DFT results

| Compound | Symmetry | Case | Method | Remark | Result | measured |
|---|---|---|---|---|---|---|
| BaAgI₃ | #12 | - | PET-OMat-S (machine-learned potential) | - | cell volume per atom 42.8 Å^3/atom | - |
| CuSnAs | #186 | - | PET-MAD-S 1.6 (machine-learned potential) | - | cell volume per atom 22.7 Å^3/atom | - |
| Cs₂SCl₄IBr | #107 | - | DFT (PBEsol) | - | E_form -1.08 eV per atom | - |
| GdSbO₄ | #13 | - | DFT (r2SCAN) | without LO-TO splitting | highest Γ-point phonon frequency 736 cm⁻¹ | - |
| half-Heusler ScPdSb | - | +1.5% biaxial strain in the (001) plane, other dimensions held | DFT (r2SCAN) | - | calculated band gap Eg 0.27 eV | unstrained ScPdSb (F-43m): band gap 0.23 eV |
| La₂W₄PbSiGe₂C₂ | #107 | - | DFT (LDA) | doubtful: it includes the strain energy of another functional's geometry | alloy formation enthalpy from the I4mm parent compounds La₂W₄SiGe₃C₂ and La₂W₄Pb₃SiC₂ -1.968 meV/atom | - |
| CsRbLa₂O₄ | #187 | - | LDA (VWN) | - | calculated direct gap Eg,dir 3.054 eV | - |
| β-As₂Te₃ | #166 | +0.8% biaxial strain in the (0001) plane | r²SCAN+D3(BJ) | - | cell volume per atom 28.2 Å^3/atom | unstrained As2Te3 (C2/m): volume 28.47 Å³/atom (diffraction) |
| L21 YCu₂In | - | - | DFT (PBEsol) | without LO-TO splitting | highest Γ-point phonon frequency 192 cm⁻¹ | - |
| LaPtSiN | #129 | - | DFT (r2SCAN) | - | E_form -1.37 eV per atom | - |
| Mg₂Zn₃S₄Se | #160 | - | DFT (PBEsol) | doubtful | orientation-averaged phonon thermal conductivity at 300 K 11.19 W/(m·K); κL,c(300 K) 5.818 W/(m·K); directionally averaged lattice thermal conductivity at 300 K without isotope scattering 11.72 W/(m·K) | - |
| B₄NAs₂Bi | #82 | - | r²SCAN+SOC | - | E_form 0.35 eV per atom | - |